According to an optimally tuned hybrid (PBE-based, with a spin-orbit correction), Bi$_2$SrO$_6$ (space group P$\bar{3}$1m) has a theoretical excess of the least direct gap over the band gap, by the optimally tuned hybrid of 0.14 eV.
At the DFT-r2SCAN level, Y$_3$Ge$_5$ (space group Fdd2) shows a shear modulus of 47 GPa and a Young's modulus of 117 GPa.
At the r²SCAN+rVV10 level, IrS$_4$ (space group P2$_1$/m) shows an energy of formation of -0.28 eV/atom.
At the DFT-r2SCAN level, a neutral oxygen vacancy in Ir$_2$CdO$_6$ (space group P$\bar{3}$1m) (O-rich) shows a defect formation energy of 2.86 eV.
At the DFT-r2SCAN level, kilchoanite (Ca$_3$Si$_2$O$_7$) shows a shear modulus of 49 GPa and a Young's modulus of 124 GPa.
At the r²SCAN+D4 level, Au3F8 (space group P21/c) shows a theoretical band gap of 1.16 eV.
According to DFT-r2SCAN, the (0001) surface plane of gray antimony (Sb) has an adsorption energy of H by r2SCAN of 0.78 eV, an adsorption energy of OOH by r2SCAN of 4.166 eV and an adsorption energy of H less that of OOH by r2SCAN of -3.39 eV.
According to DFT-HSE06, monoclinic Ag$_2$CO$_3$ has a theoretical band gap of 1.88 eV. As measured, it has a band gap of 2.36 eV (monoclinic, powder, UV-vis diffuse reflectance).